| compound | symmetry | system | method | result | experiment |
|---|---|---|---|---|---|
| cesium vanadium telluride (Cs₃VTe₄) | I4̄3m | - | r²SCAN | volumetric mass density 4.16 g cm⁻³; cohesive energy Ec 2.92 eV per atom | - |
| thallium tantalum oxide (TlTaO₃) | Pm3̄m | - | HSE06 | calculated band gap Eg 1.5 eV | - |
| Cs₄PbSn₃ intermetallic | Cc | - | mBJ | calculated minimum direct gap minus fundamental gap with the modified Becke–Johnson potential 0.04 eV | - |
| cobalt hydride (CoH) | Fm3̄m | - | r²SCAN | G 89 GPa; tensile modulus 226 GPa | - |
| FeSi-type OsSi | P2₁3 | - | r²SCAN | average volume per atom 13 Å^3/atom | volume 13.22 Å³/atom (diffraction) |
| RhPdAg₂Cd₄ intermetallic | P4mm | - | r²SCAN+rVV10 | volumetric mass density 10.47 g cm⁻³; E_hull (compound itself excluded from the hull) 22 meV/atom; cohesive energy Ec 2.94 eV per atom; DOS at the Fermi level 0.30 per eV per atom | - |
| A15 V3Pd | Pm-3n | - | GGA-PBE | formation energy per atom -0.1 eV per atom | - |
| sodium boride (NaB₆) | Pm3̄m | - | GGA-PBE | average volume per atom 10 Å^3/atom | - |
| Cr2O2(TeO3) | Ama2 | - | r²SCAN+U | magnetization M 0.0 μB/atom | - |
| FeS | P42/mnm | double counting: following, kelvin: 600 | PBEsol+DMFT at 600 K | relative spectral weight of the magnetic ions at the poorer edge of that gap 0.0 % | - |
| (C₃H₄N₂)(C₂N₂S₄) | P1 | - | r²SCAN+D3 | formation energy per atom 0.2 eV per atom | - |
| Ca(BF₄)₂ | P2₁ | - | r²SCAN | clamped-ion permittivity ε∞ computed with the r2SCAN functional 1.79 | - |
| CsPbAs | P63mc | - | r²SCAN+rVV10 | volumetric mass density 6.19 g cm⁻³; E_hull (compound itself excluded from the hull) 20 meV/atom; cohesive energy Ec 2.79 eV per atom | - |
| FeAuF6 | I4/m | - | r²SCAN+U | calculated minimum direct band gap 2.03 eV | - |
| rubidium titanium iodide (Rb₂TiI₆) | Fm3̄m | start: r²SCAN | GW (G0W0@r²SCAN) | calculated band gap Eg 2.2 eV | - |
| cesium tantalum chloride (CsTaCl₆) | C2/c | - | r²SCAN+rVV10 | magnetization M 0.0 μB/atom | - |
| ullmannite-type BiIrSe | - | start: r²SCAN | GW (G0W0@r²SCAN) | calculated band gap Eg 1.2 eV | - |
| lanthanum aluminum vanadium oxide (La₂AlVO₆) | P2₁/c | - | r²SCAN | largest atomic magnetic moment 1.43 Bohr magnetons; saturation magnetic polarisation Js 0.00 T; energy of the lowest non-ferromagnetic order relative to the ferromagnetic state -13 meV per magnetic atom | - |
| Li₂IrAuZn₂ intermetallic | P3̄m1 | - | r²SCAN | magnetization M 0.0 μB/atom | - |
| Tl₂SnTeBr₂ | P3m1 | - | r²SCAN | volumetric mass density 6.28 g cm⁻³; cohesive energy Ec 2.76 eV per atom | - |
| Ca3BiCl3 | Pm-3m | - | GGA-PBE | formation energy per atom -1.8 eV per atom | - |
| calcium manganese sulfide (Ca₂MnS₃) | P3̄m1 | - | r²SCAN | formation energy per atom -2.0 eV per atom | - |
| Pd₇Pt intermetallic | Fm3̄m | - | GGA-PBE | magnetization M 0.0 μB/atom | - |
| MnPt6In | Fm-3m | - | r²SCAN | largest atomic magnetic moment 4.19 Bohr magnetons; saturation magnetic polarisation Js 0.00 T; abs((N_↑ − N_↓)/(N_↑ + N_↓)) at EF 0.0 %; energy of the lowest non-ferromagnetic order relative to the ferromagnetic state -61 meV per magnetic atom | - |
| lithium iron sulfide (Li₂Fe₅S₈) | P1 | - | r²SCAN | formation energy per atom -0.7 eV per atom | - |
| LuH2(BH4) | Pban | - | r²SCAN+D4 | formation energy per atom -0.4 eV per atom | - |
| strontium copper aluminum sulfide (SrCuAlS₃) | Cmcm | - | r²SCAN+rVV10 | average volume per atom 19 Å^3/atom | - |
| NSe₂Br₃ | Fmm2 | - | r²SCAN+D4 | volumetric mass density 3.86 g cm⁻³; E_hull (compound itself excluded from the hull) 281 meV/atom | - |
| K₂Mg₂(CO₃)₃ | P6₃/mmc | - | r²SCAN+rVV10, harmonic | softest optical mode frequency at the Γ point (r2SCAN, negative for an unstable mode) 24 cm-1; max. phonon frequency at q = 0 (r2SCAN, without NAC) 1467 cm-1; lowest r2SCAN vibrational frequency among modes that double the unit cell (negative for an imaginary mode) 14 cm-1; r2SCAN most negative phonon frequency (0 if no imaginary modes) 0 cm-1; maximum phonon wavenumber at the r2SCAN level 1597 cm-1; mode-averaged phonon frequency ω_avg from the r2SCAN meta-GGA 534 cm-1 | - |
| barium copper arsenide (BaCu₆As₂) | P4/mmm | - | r²SCAN | volumetric mass density 7.29 g cm⁻³; E_hull (compound itself excluded from the hull) 14 meV/atom; cohesive energy Ec 3.79 eV per atom; DOS at the Fermi level 0.33 per eV per atom | - |
| matlockite-type BiOCl | - | - | DD-r²SCANH with spin-orbit coupling | calculated band gap Eg 3.8 eV | band gap 3.2 eV (indirect) |
| TiVCu₂Sn₂ intermetallic | P6₃/mmc | - | r²SCAN | average volume per atom 16 Å^3/atom | - |